Computed values

Formula & Symmetry & Case & Method & Remark & Result & lab value \\
\hline
TaZrSi2 & #166 & biaxial ε∥ = -2%, (0001) plane & DFT (r2SCAN) & - & density of states at the Fermi energy 0.622 states/eV per atom; elastic strain energy 7.710 meV atom⁻¹; mean in-plane normal stress in the tension-positive convention -3.412 GPa & - \\
TlAlNP & #160 & at p = 3 GPa & DFT-PBE & - & density of states at the Fermi energy 0.372 states/eV per atom & - \\
Mg3Hg & #194 & - & DFT-PBE & doubtful: the k-mesh, or the interpolation on it, may be too coarse & density of states at the Fermi energy 0.369 states/eV per atom & - \\
rock salt cadmium telluride & #225 & biaxial ε∥ = +1%, (001) plane & DFT-PBE & doubtful & density of states at the Fermi energy 0.526 states/eV per atom & - \\
germanium antimonide & #225 & biaxial ε∥ = +3%, (001) plane & DFT-PBE & - & density of states at the Fermi energy 0.555 states/eV per atom; Fermi velocity averaged over the Fermi surface 13.37 10⁵ m/s; elastic strain energy 19.12 meV atom⁻¹; mean in-plane normal stress in the tension-positive convention 3.831 GPa & - \\
In2TeS & #166 & - & DFT-PBEsol & - & density of states at the Fermi energy 0.496 states/eV per atom; Fermi velocity averaged over the Fermi surface 8.101 10⁵ m/s & - \\
beta-MnO2 & P42/mnm & -2.4% biaxial strain in the (001) plane & PW91 & - & density of states at the Fermi energy 0.264 states/eV per atom; largest on-site spin moment 2.354 μB & unstrained MnO2 (rutile, P42/mnm): ordered moment = 2.34 μB (for Mn, neutron scattering) \\
TaWC2 & R-3m & - & AM05 & - & density of states at the Fermi energy 0.364 states/eV per atom; Fermi velocity averaged over the Fermi surface 7.888 10⁵ m/s & - \\
Pt2Fe3 & #71 & - & DFT-PBE & - & density of states at the Fermi energy 0.911 states/eV per atom; spin polarization around the Fermi energy -61.48 %; largest on-site spin moment 2.894 μB & - \\
LaVSe4 & #187 & - & PBE+D3(BJ) & doubtful & density of states at the Fermi energy 0.636 states/eV per atom & - \\
vanadium nitride & #129 & at p = 8 GPa & RPBE & - & density of states at the Fermi energy 0.769 states/eV per atom; Fermi velocity averaged over the Fermi surface 4.492 10⁵ m/s & - \\
antimony & #221 & at p = 1 GPa & AM05 & - & density of states at the Fermi energy 0.453 states/eV per atom; Fermi velocity averaged over the Fermi surface 16.61 10⁵ m/s & - \\
ReMoSe2S2 & P3m1 & - & LDA (VWN) & - & density of states at the Fermi energy 0.518 states/eV per atom & - \\
Mg4CuO5 & #87 & - & PBE+D3(BJ) & - & density of states at the Fermi energy 0.559 states/eV per atom; largest on-site spin moment 0.438 μB & - \\
VPtS4 & P2/m & - & DFT (LDA) & - & density of states at the Fermi energy 0.419 states/eV per atom; spin polarization around the Fermi energy 83.59 %; largest on-site spin moment 1.036 μB & - \\
Ni2AsBr & #156 & at p = 4 GPa & DFT (r2SCAN) & - & density of states at the Fermi energy 0.863 states/eV per atom; Fermi velocity averaged over the Fermi surface 2.170 10⁵ m/s; spin polarization around the Fermi energy -52.35 %; largest on-site spin moment 0.948 μB & - \\
NiZnIn2 & #164 & - & DFT-PBEsol & - & density of states at the Fermi energy 0.509 states/eV per atom; modulus of rigidity (Hill average) 24.10 GPa; Hill-averaged Young's modulus 65.48 GPa; elastic stiffness c11 107.5 GPa; elastic stiffness c12 52.28 GPa; elastic stiffness c13 58.50 GPa & - \\
CuCo2Ni3 & #12 & - & DFT-PBEsol & - & density of states at the Fermi energy 0.819 states/eV per atom; spin polarization around the Fermi energy -61.78 %; largest on-site spin moment 1.697 μB & - \\
CoSb6Te2 & #189 & at p = 2 GPa & r2SCAN+SOC & - & density of states at the Fermi energy 0.608 states/eV per atom & - \\
HfIr2 & #227 & - & DFT (r2SCAN) & - & density of states at the Fermi energy 0.865 states/eV per atom & - \\
MoTaS2Se2 & P-6m2 & - & DFT (LDA) & - & density of states at the Fermi energy 0.460 states/eV per atom & - \\
Ta2MoHg & #225 & at p = 12 GPa & DFT (LDA) & doubtful & density of states at the Fermi energy 0.301 states/eV per atom; Fermi velocity averaged over the Fermi surface 2.557 10⁵ m/s & - \\
L12 Pt3In & Pm-3m & -0.8% biaxial strain in the (111) plane & revPBE & - & density of states at the Fermi energy 0.785 states/eV per atom; Fermi velocity averaged over the Fermi surface 3.933 10⁵ m/s & - \\
RuCuAl2 & #123 & - & DFT-PBEsol & - & density of states at the Fermi energy 0.308 states/eV per atom; Fermi velocity averaged over the Fermi surface 6.474 10⁵ m/s & - \\